DFT-r2SCAN run on aluminum tantalate (Pbcn, no. 60) finished: a-axis CTE at 300 K = 4.5 10⁻⁶/K, coefficient of linear thermal expansion (CLTE) parallel to b at 300 K = 4.3 10⁻⁶/K, linear thermal expansion coefficient along the c axis at 300 K = 4.8 10⁻⁶/K
DFT-r2SCAN run on columbite magnesium niobate finished: a-axis CTE at 300 K = 6.9 10⁻⁶/K, coefficient of linear thermal expansion (CLTE) parallel to b at 300 K = 6.2 10⁻⁶/K, linear thermal expansion coefficient along the c axis at 300 K = 5.8 10⁻⁶/K
DFT-r2SCAN run on AlB2-type hafnium diboride (P6/mmm, no. 191) finished: a-axis CTE at 300 K = 4.4 10⁻⁶/K, coefficient of linear thermal expansion (CLTE) parallel to b at 300 K = 4.4 10⁻⁶/K, linear thermal expansion coefficient along the c axis at 300 K = 6.2 10⁻⁶/K; vs observed: linear thermal expansion coefficient = 6.39 10⁻⁶/K (polycrystal, in the basal plane, 298 to 1023 K, high-temperature X-ray diffraction), linear thermal expansion coefficient = 6 10⁻⁶/K (along c, 300 K, high-temperature X-ray powder diffraction)
DFT-r2SCAN run on CuTiSi (Pnma, no. 62) finished: a-axis CTE at 300 K = 9.8 10⁻⁶/K, coefficient of linear thermal expansion (CLTE) parallel to b at 300 K = 9.3 10⁻⁶/K, linear thermal expansion coefficient along the c axis at 300 K = 10.4 10⁻⁶/K
DFT-r2SCAN run on TiHfN₂ (P4/mmm, no. 123) finished: a-axis CTE at 300 K = 8.0 10⁻⁶/K, coefficient of linear thermal expansion (CLTE) parallel to b at 300 K = 8.0 10⁻⁶/K, linear thermal expansion coefficient along the c axis at 300 K = 5.2 10⁻⁶/K
DFT-r2SCAN run on chalcopyrite ZnGeAs2 (I-42d) finished: a-axis CTE at 300 K = 7.6 10⁻⁶/K, coefficient of linear thermal expansion (CLTE) parallel to b at 300 K = 7.6 10⁻⁶/K, linear thermal expansion coefficient along the c axis at 300 K = 6.4 10⁻⁶/K
DFT-r2SCAN run on BiTaO4 (Pnna) finished: a-axis CTE at 300 K = 4.7 10⁻⁶/K, coefficient of linear thermal expansion (CLTE) parallel to b at 300 K = 2.8 10⁻⁶/K, linear thermal expansion coefficient along the c axis at 300 K = 2.5 10⁻⁶/K
DFT-r2SCAN run on GdScO3 (Pnma) finished: a-axis CTE at 300 K = 5.9 10⁻⁶/K, coefficient of linear thermal expansion (CLTE) parallel to b at 300 K = 5.5 10⁻⁶/K, linear thermal expansion coefficient along the c axis at 300 K = 11.3 10⁻⁶/K; vs observed: linear thermal expansion coefficient = 10.9 10⁻⁶/K (orthorhombic perovskite, single crystal), linear thermal expansion coefficient = 10.2 10⁻⁶/K (orthorhombic perovskite, 298 to 1273 K, X-ray diffraction)
DFT-r2SCAN run on TiSn7O16 (Immm) finished: a-axis CTE at 300 K = 3.4 10⁻⁶/K, coefficient of linear thermal expansion (CLTE) parallel to b at 300 K = 4.0 10⁻⁶/K, linear thermal expansion coefficient along the c axis at 300 K = 4.3 10⁻⁶/K
DFT-r2SCAN run on Al₂Ag₂Se₃S (C2, no. 5) finished: a-axis CTE at 300 K = -2.0 10⁻⁶/K, coefficient of linear thermal expansion (CLTE) parallel to b at 300 K = 16.0 10⁻⁶/K, linear thermal expansion coefficient along the c axis at 300 K = 9.6 10⁻⁶/K
DFT-r2SCAN run on Al₂SrGe₂ (P-3m1, no. 164) finished: a-axis CTE at 300 K = 10.3 10⁻⁶/K, coefficient of linear thermal expansion (CLTE) parallel to b at 300 K = 10.3 10⁻⁶/K, linear thermal expansion coefficient along the c axis at 300 K = 15.0 10⁻⁶/K
DFT-r2SCAN run on LaPdIn (P-62m) finished: a-axis CTE at 300 K = 18.2 10⁻⁶/K, coefficient of linear thermal expansion (CLTE) parallel to b at 300 K = 18.2 10⁻⁶/K, linear thermal expansion coefficient along the c axis at 300 K = 7.0 10⁻⁶/K
DFT-r2SCAN run on CdMg₃O₄ (Pmn2₁, no. 31) finished: a-axis CTE at 300 K = 7.1 10⁻⁶/K, coefficient of linear thermal expansion (CLTE) parallel to b at 300 K = 6.1 10⁻⁶/K, linear thermal expansion coefficient along the c axis at 300 K = 1.7 10⁻⁶/K
DFT-r2SCAN run on Mg3ZnO4 (Cm) finished: a-axis CTE at 300 K = 2.2 10⁻⁶/K, coefficient of linear thermal expansion (CLTE) parallel to b at 300 K = 6.4 10⁻⁶/K, linear thermal expansion coefficient along the c axis at 300 K = 7.1 10⁻⁶/K
r2SCAN+rVV10 run on AlInSb₂ (I-42d, no. 122) finished: a-axis CTE at 300 K = 5.3 10⁻⁶/K, coefficient of linear thermal expansion (CLTE) parallel to b at 300 K = 5.3 10⁻⁶/K, linear thermal expansion coefficient along the c axis at 300 K = 4.3 10⁻⁶/K
DFT-r2SCAN run on inverse spinel zinc orthostannate (P4₁22, no. 91) finished: a-axis CTE at 300 K = 7.0 10⁻⁶/K, coefficient of linear thermal expansion (CLTE) parallel to b at 300 K = 7.0 10⁻⁶/K, linear thermal expansion coefficient along the c axis at 300 K = 7.4 10⁻⁶/K